Calculated properties

Crystal  Space group  Case  Method  Cell volume per atom [Å³ per atom]  measured
La2MnSiF4  P4/nmm  -  r2SCAN+U  15.6  -
AgNa3O2  No. 72  -  r2SCAN+rVV10  14.2  volume = 14.68 Å³/atom (diffraction)
Fe3Cu5S7  No. 146  -  DFT (r2SCAN)  17.3  -
HoCs5Te4  No. 115  -  DFT-PBE  61.0  -
TcNa2Cl6  No. 148  -  r2SCAN+rVV10  23.9  -
FeAgRb2F6  No. 225  -  DFT-PBE  17.2  -
Na3AuO2  Ibam  -  DFT (r2SCAN)  14.5  Na3AuO2 (P42/mnm): volume = 17.97 Å³/atom (diffraction)
Co5Ca  No. 191  -  DFT (r2SCAN)  14.0  -
NaGeCl3  No. 161  -  rev-vdW-DF2  25.9  -
Be2Pd  No. 139  spin polarisation off  DFT (r2SCAN)  10.3  -
VCsF3  No. 194  -  r2SCAN+U  18.4  -
KB2H7  I-4  -  DFT-PBE  11.3  -
TiLaGe  No. 129  -  DFT (r2SCAN)  23.9  -
TiFeAs  Pnma  -  r2SCAN+rVV10  14.0  -
VMgO3  No. 62  -  DFT (r2SCAN)  11.4  VMgO3 (Cmmm): volume = 13.88 Å³/atom (diffraction)
germanane (GeH)  P63mc  -  DFT (r2SCAN)  18.5  -
Fe2Ni3ZnO8  No. 8  -  DFT (r2SCAN)  10.0  -
MoLiO2  No. 59  -  r2SCAN+U  10.2  -
AlMg3NaS5  No. 8  -  r2SCAN+rVV10  17.5  -
Cs3I3O8  No. 8  -  r2SCAN+rVV10  20.8  -
H3OCl3  No. 12  -  r2SCAN+D4  18.7  -
SnEuSr2S4  No. 123  -  DFT (r2SCAN)  26.4  -
BiAuRb6Te  No. 44  -  r2SCAN+rVV10  50.9  -
YLiCs2Sb2  No. 72  -  DFT (r2SCAN)  40.1  -